Computed values

Crystal; Space group; observed; Method; Remark; Result
PrInTe2; R-3m; -; r²SCAN+rVV10; 4f moments left out; net magnetic moment 0.00 μB/atom
CdAs2; I4_122; -; DFT (r2SCAN); -; volume 25.4 Å³/atom
hexagonal Ni3In; -; -; DFT (r2SCAN); -; "shear modulus 65 GPa; Young's modulus 173 GPa"
Sr3Co2O6; C2/m; -; hybrid DFT (HSE06); -; "calculated least direct gap 2.83 eV; density 5.30 g/cm³; energy above competing phases 13 meV/atom"
ThPd3; Pm-3m; ThPd3 (P63/mmc): formation enthalpy = -344.4 kJ/mol (high-temperature direct synthesis calorimetry); DFT (r2SCAN); -; formation energy -0.91 eV/atom
Sr2FeH6; Fm-3m; -; DFT (r2SCAN); -; "energy to give off H2 1.26 eV per molecule; mass that the first step gives off as H2 0.85 %"
BaAlGe5O2N7(010); P1; -; DFT (r2SCAN); -; surface energy 1.44 J/m2
Y2OsGa3; Cm; -; DFT (r2SCAN); -; "density 8.04 g/cm³; energy above competing phases 87 meV/atom; cohesive energy 4.73 eV/atom; states at Fermi level 0.58 per eV per atom"